First-principles data

## cubic Hf4N in Pm-3m, cubic, -1.5% uniaxial strain parallel to [001]
DFT (r2SCAN) results
lowest optical-branch frequency at the BZ center (negative for an imaginary mode): 106.4 cm⁻¹

## hexagonal Ga2CuAgO4 in P-6m2, hexagonal
WC results
cell volume per atom: 11.6 Å³/atom

## tetragonal aluminum nitride in P42/mnm, tetragonal, (110) in-plane biaxial strain of +1%
DFT (LDA) results
cell volume per atom: 10.7 Å³/atom
experiment: unstrained AlN (P63mc): volume = 10.43 Å³/atom (diffraction)

## trigonal Ga2InN3 in P3m1, trigonal, (0001) in-plane biaxial strain of +1.2%
PBEsol+D3(BJ) results
cell volume per atom: 12.9 Å³/atom

## tetragonal SnGe3 in I-42d, tetragonal
r²SCAN+rVV10+SOC results
E_form: 0.03 eV per atom

## monoclinic Hf3Sr2O8 in C2/m, monoclinic
HSE06+BSE results
EB of the lowest-lying direct exciton: 0.929 eV
lowest bright exciton energy: 5.268 eV
refractive index at λ = 589 nm from the Bethe–Salpeter equation: 1.990

## tetragonal In3AlZn2Ta6 in I4mm, tetragonal
DFT-PBEsol results
cell volume per atom: 17.4 Å³/atom

## orthorhombic RuAsP in Pmn21, orthorhombic, (001) in-plane biaxial strain of +1%
DFT (r2SCAN) results
cell volume per atom: 16.0 Å³/atom

## tetragonal CuHfSc4 in P4/mmm, tetragonal
DFT (r2SCAN) results
E_form: -0.06 eV per atom

## BeGaB in F-43m
AM05 results
cell volume per atom: 10.2 Å³/atom

## rhombohedral Zn2CuCa in R3m, rhombohedral
WC results
E_form: -0.20 eV per atom

## cubic Ru4CrTa3 in Im-3m, cubic
DFT (r2SCAN) results
lowest optical-branch frequency at the BZ center (negative for an imaginary mode): 82.71 cm⁻¹